Calculated properties

## Al2As2Ga2PSb in No. 39, -4.5% (010) biaxial strain
GGA-PBEsol results
cell volume per atom: 22 Å^3/atom

## B20 CoSi in P213, +1.5% biaxial strain in the (111) plane
GFN1-xTB (tight binding) results
cell volume per atom: 12 Å^3/atom

## MoSb2 in No. 58
WC results
cell volume per atom: 23 Å^3/atom

## Mg3Zn2O5 in R-3m
GGA-PBEsol results
cell volume per atom: 9 Å^3/atom

## CuInSn2 in No. 187
GGA-PBEsol results
cell volume per atom: 23 Å^3/atom

## LuNaSe2 in No. 166
PET-MAD-S 1.6 (machine-learned potential) results
cell volume per atom: 24 Å^3/atom

## CdHgS5Zn3 in No. 160, -1.5% (11-20) biaxial strain
GGA-PBEsol results
cell volume per atom: 21 Å^3/atom

## Pb2ZrTiO6 in P4/mmm
LDA results
cell volume per atom: 13 Å^3/atom

## GaMg2Ni3 in No. 166
LDA results
cell volume per atom: 13 Å^3/atom

## spinel silicon nitride
revPBE results
cell volume per atom: 9 Å^3/atom
expt.: Si3N4 (P63/m): volume = 10.42 Å³/atom (diffraction)

## ScAlN2 in I41/amd
GGA-PBEsol results
cell volume per atom: 10 Å^3/atom

## InPd2Sr2 in No. 15, +3% (100) biaxial strain
r²SCAN results
cell volume per atom: 27 Å^3/atom
expt.: unstrained InPd2Sr2 (C2/c): volume = 25.54 Å³/atom (diffraction)

## bcc silver
SCC-DFTB (tight binding) results
cell volume per atom: 19 Å^3/atom
expt.: Ag (Fm-3m): volume = 17.05 Å³/atom (293 K, diffraction)

## SiO2 (silica) in No. 152, P = 9 GPa
GGA-PBE results
cell volume per atom: 11 Å^3/atom
expt.: SiO2 (P3221) at ambient pressure: volume = 12.58 Å³/atom (298 K, diffraction)

## AuIn2 in Fm-3m, -0.5% biaxial strain in the (001) plane
MACE-MPA-0 (machine-learned potential) results
cell volume per atom: 25 Å^3/atom
expt.: unstrained AuIn2 (Fm-3m): volume = 22.91 Å³/atom (diffraction)

## C2GePb3 in No. 156, P = 3 GPa
LDA results
cell volume per atom: 21 Å^3/atom

## Sr3CdFe2O6 in C2/m
GGA-PBE results
cell volume per atom: 15 Å^3/atom

## PtTaTe4 in No. 10
optB88-vdW results
cell volume per atom: 29 Å^3/atom

## HfO8Ta3 in No. 47, uniaxially strained by -4.5% along [010]
r²SCAN results
cell volume per atom: 12 Å^3/atom

## Ga3In4N3Sb4 in No. 8, P = 1.5 GPa
PET-MAD-S 1.6 (machine-learned potential) results
cell volume per atom: 22 Å^3/atom

## Mg (magnesium) in No. 12
GGA-PBE results
cell volume per atom: 23 Å^3/atom
expt.: Mg (P63/mmc): volume = 23.24 Å³/atom (diffraction)

## BiCuH4 in No. 65, P = 4 GPa
LDA results
cell volume per atom: 10 Å^3/atom

## CHf2O in No. 166
GGA-PBEsol results
cell volume per atom: 12 Å^3/atom

## CoMnNb2Sb2 in No. 160, uniaxially strained by -3% along [11-20]
SevenNet-0 (machine-learned potential) results
cell volume per atom: 18 Å^3/atom